First-principles data

Ba2SrCl6 (No. 189); PET-OMAD-S+D3(BJ) (machine-learned potential); elastic tensor component C44 22.74 GPa; Hill-averaged Poisson ratio 0.302; longitudinal wave speed cL in a polycrystal 4.109 km/s; aggregate shear-wave velocity VS 2.189 km/s; Debye temperature from elastic constants 246.5 K
LaHBrI (No. 160), at 1 gigapascals; HSE06+D3; calculated Eg^dir 4.422 eV
Sr6S5Te (No. 12); GGA-PBEsol; V/N 28.1 Å^3/atom
CsRbS (No. 131); PET-OMAD-S (machine-learned potential); K0 18 GPa
AsSeBr (No. 11); HSE06+D3 (remark: without LO-TO splitting); highest phonon wavenumber at q = 0 (without LO–TO splitting) 272 cm-1
Mg2Y2Cu2As3P (No. 8); HISS; calculated Eg^dir 1.077 eV
Rb2PoBr6 (No. 87); GGA-PBEsol; lowest zone-center optical phonon frequency (negative if imaginary) 19.16 cm-1; average ε∞ 3.987; static refractive index n(0) averaged over directions 1.997; extraordinary minus ordinary refractive index -0.020
MgAuSb (No. 216); r²SCAN; density of states N(E) averaged over approximately EF ± 0.2 eV 0.139 states/eV per atom; Drude plasma energy ħω_p averaged over directions 2.459 eV; direction-averaged ρλ 53.14 10⁻¹⁶ Ω m²
Mg2ZrO4 (Pbam); HSE; calculated Eg^dir 5.537 eV
YInSc2Al2N6 (Cm); r²SCAN; unit-cell parameter a 10.45 angstrom; unit-cell edge length b 3.169 angstrom; c-axis lattice parameter 8.924 angstrom; mass per unit volume 5.362 g/cm³; mean nearest-neighbour (NN) spacing 2.135 angstrom; conventional unit-cell parameter β 115.3 deg
HfV2MoO6 (No. 146); HSE (remark: doubtful: it includes the strain energy of another functional's geometry); formation energy from the elements -2.74 eV/atom
YCo3B2 (P6/mmm), at 15 GPa; TM; V/N 10.0 Å^3/atom; vs observed: YCo3B2 (P6/mmm) at ambient pressure: volume = 11.18 Å³/atom (diffraction)
TaRhCo4 (F-43m); r2SCAN+rVV10; calculated electronic band gap 0.00 eV
K2CdO2 (I4/mmm); GGA-PBEsol (remark: without LO-TO splitting); highest phonon wavenumber at q = 0 (without LO–TO splitting) 629 cm-1
FeB (Cmcm), +2.4% biaxial strain in the (001) plane, other dimensions held; r2SCAN+rVV10; density of states N(E) averaged over approximately EF ± 0.2 eV 0.480 states/eV per atom; Fermi velocity averaged over the Fermi surface 3.658 10⁵ m/s; spin polarization near EF -48.53 %; maximum atom-resolved spin moment 2.149 Bohr magnetons; total energy per atom referenced to zero strain 16.91 meV per atom; direction-averaged in-plane stress σip (positive for tension) 13.11 GPa; vs observed: unstrained FeB (Pnma): ordered moment = 1.1 μB (for Fe, 4 K, magnetisation)
VAu4 (I4/mmm), -3% biaxial strain in the (001) plane; r²SCAN (remark: doubtful); total energy per atom referenced to zero strain 12.24 meV per atom